VCoSi (Pnma): theory against experiment

Volume: calculated: PET-MAD-S 1.6 (machine-learned potential) 11.7 Å³/atom; SevenNet-0 (machine-learned potential) 12.07 Å³/atom; SevenNet-l3i5 (machine-learned potential) 12.07 Å³/atom; r2SCAN 11.77 Å³/atom; PBE 12.04 Å³/atom; CHGNet 0.3.0 (machine-learned potential) 12.02 Å³/atom; rVV10 12.16 Å³/atom; PET-OMAD-S (machine-learned potential) 11.66 Å³/atom; MACE-MPA-0 (machine-learned potential) 12.05 Å³/atom; PET-OMat-S (machine-learned potential) 12.07 Å³/atom; PBEsol 11.67 Å³/atom | expt.: 12.23 Å³/atom (293 K, diffraction)